| compound | symmetry | method | volume [Å³ per atom] | experimental value |
|---|---|---|---|---|
| Sr2TbRuO6 | P21/c | DFT (r2SCAN) | 13.8 | volume = 13.80 Å³/atom (diffraction) |